First-principles data

- cubic SrPbHf2O6 in Fm-3m, in the unit cell of SrCaHf2O6: PBE0 theoretical direct band gap 5.364 eV
- monoclinic GeSi3O8 in C2, uniaxial strain ∥ [010]: -1.6%: MACE-MPA-0 (machine-learned potential) volume per atom 15.4 Å^3/atom
- tetragonal perovskite PbTiO3: rev-vdW-DF2 volume per atom 12.8 Å^3/atom [experimental value: volume 12.62 Å³/atom (298 K, diffraction)]
- trigonal Sn4Si4C5Ge3 in P3m1: vdW-DF-cx DOS within ~0.4 eV of EF 0.150 states/eV per atom